When NaFeAs (P4/nmm) is measured, the work function is 2.45 eV (on the (001) face, by laser photoemission, on a cleaved crystal). At the WC level, the (100) surface of NaFeAs (space group P4/nmm, no. 129) (3.9 Å slab) (remark: doubtful) shows a vacuum work function of 3.23 eV.

According to rVV10, the (010) surface of TiVSi4 (space group Amm2, no. 38) (3.5 Å slab) has a vacuum work function of 4.65 eV.

At the r2SCAN+D3(BJ) level, a 2D form of α-AgF2 (2 layers thick) shows a vacuum work function of 7.06 eV.

Experimentally, Ir (Fm-3m) has a work function of 5.35 eV. At the rSCAN level, the (10-10) surface of hcp Ir (space group P63/mmc) (14.1 Å film) shows a vacuum work function of 5.58 eV.

At the PBE level, the (100) surface of YRu2Si2 (space group I4/mmm, no. 139) (6.2 Å slab) shows a vacuum work function of 4.42 eV.

Experiment gives CoSi2 (Fm-3m) a work function of 4.62 eV (polycrystal). At the PBEsol level, the (111) surface of fluorite-type CoSi2 (space group Fm-3m, no. 225) (9.2 Å slab) shows a vacuum work function of 5.22 eV.

At the rev-vdW-DF2 level, the (010) surface of WMo2 (space group Fmmm) (4.4 Å film) shows a vacuum work function of 4.67 eV.

According to LDA, a 2D form of CdI2-type PtSe2 (4 layers thick) (remark: doubtful) has a vacuum work function of 4.98 eV.

According to PBEsol, the (001) surface of AgAl5 (space group P2/m, no. 10) (20.8 Å slab) has a vacuum work function of 4.07 eV.

According to r2SCAN, a thin (001)-oriented layer of PdAs2 (approx. thickness 9 Å, P instead of the outermost As) has a vacuum work function of 4.78 eV.

According to r2SCAN+rVV10, the (001) surface of Pd3B (space group Pnma, no. 62) (4.8 Å slab) has a vacuum work function of 4.93 eV.

According to r2SCAN, a thin (010)-oriented layer of TiPtSi2 (≈9-Å-thick layer with the outermost Si substituted by Al, indices in the ordered crystal's lattice basis) has a vacuum work function of 4.60 eV.

At the PBE level, the (11-20) surface of LiCuPb (space group P63/mmc) (9.3 Å film) shows a vacuum work function of 4.13 eV.

According to r2SCAN+rVV10, the (110) surface of Ta2NbC2Si (space group I4mm, no. 107) (8.7 Å slab) has a vacuum work function of 4.38 eV.

At the PBE level, the (001) surface of Cu2NiSn (space group Cmcm, no. 63) (8.6 Å slab) shows a vacuum work function of 4.57 eV.

According to rev-vdW-DF2, the (010) surface of FeNiB2 (space group P21/m, no. 11) (9.1 Å slab) has a vacuum work function of 5.54 eV.